Q: What does r²SCAN+D3(BJ) give for K₂NaLiSSe (Pmm2, orthorhombic) (+0.5% isotropic strain within the (100) plane)?
A: The static εr is 9.

Task: estimate the r²SCAN+D3(BJ)-ATM result for NaInSe2 (I-42d).
Answer: static εr 8

Task: estimate the r²SCAN result for zinc-blende BP.
Answer: static εr 9
Measurements on it find a static permittivity of 11.

Q: What does PBEsol give for LiLa2AuO2Te2 (P-4m2) (-0.75% biaxial strain in the (001) plane) (remark: doubtful)?
A: The static εr is 20.

Task: estimate the r²SCAN result for MgZn₄Te₃Se₂ (P1, triclinic).
Answer: static εr 10

Q: What does PBEsol give for Li₇O₂I₃ (I4/mmm, tetragonal)?
A: The static εr is 11.

Q: What does r²SCAN give for α-PbO2-type GeO₂ (+1.5% biaxial strain in (001), no Poisson relaxation)?
A: The static εr is 14.
In experiments on unstrained GeO2 (P42/mnm), the static permittivity is 14.5 (single crystal, in the basal plane, infrared reflectance).

Task: estimate the PBEsol result for BaBSe₃ (P1, triclinic) (in the unit cell of BaBS₃) (remark: doubtful).
Answer: static εr 11

Task: estimate the PBEsol result for MgZnSe₂ (Pmma, orthorhombic).
Answer: static εr 12

Q: What does PBEsol give for Ga₂SiS (I4̄2d, tetragonal)?
A: The static εr is 16.

Task: estimate the r²SCAN result for CdHfO3 (R-3).
Answer: static εr 15

Task: estimate the PBEsol result for Cu₂ZnSiS₄ (Pmn2₁, orthorhombic) (+0.75% isotropic strain within the (001) plane).
Answer: static εr 10